B2 MgAu (Pm-3m), -2.4% uniaxial strain along [001], other dimensions held by EAM (force field) => energy relative to the unstrained cell 3.101 meV/atom, uniaxial stress, positive in tension -2.223 GPa
HfNbC2 (I41/amd) by LDA => volume 11.3 Å³ per atom
AlB2P2As (I-4m2, no. 119), +1.5% uniaxial strain along [001], other dimensions held by HSE06@PBE => calculated band gap 1.21 eV
hcp K (P63/mmc) by r2SCAN => density of states within about 0.2 eV of the Fermi level 0.720 states/eV per atom, mean Fermi velocity 8.443 10⁵ m/s, Drude plasma energy (mean over directions) 4.247 eV, Drude plasma energy (in the basal plane) 4.248 eV, Drude plasma energy (along c) 4.244 eV, resistivity times mean free path, ρλ (mean over directions) 22.90 10⁻¹⁶ Ω m² [lab value: K (Im-3m): plasma energy 3.84 eV (300 K, extrapolated from infrared, Drude fit from infrared), plasma energy 3.9 eV, plasma energy 3.94 eV (from optical plasma edge, core polarisation neglected)]
alpha-GeTe (R3m), -2% uniaxial strain along [1-100] by PBEsol => bulk modulus 45 GPa [lab value: unstrained GeTe (R3m): bulk modulus 35 GPa (synchrotron powder XRD in a diamond anvil cell)]
Ag2CuRh (P4/mmm, no. 123) by PET-OMat-S (machine-learned potential) => shear modulus (Hill average) 40.70 GPa, Young's modulus (Hill average) 110.5 GPa, elastic constant C11 193.5 GPa, elastic constant C12 93.46 GPa, elastic constant C13 113.9 GPa, elastic constant C33 143.2 GPa
LiZnPS4 (lithium zinc thiophosphate) (I-4, no. 82) by PBEsol => calculated band gap 2.60 eV [lab value: band gap 3.38 eV (powder, optical gap)]
NaCl-type cesium fluoride by HSE06@PBE => calculated band gap 7.53 eV [lab value: band gap 9.9 eV]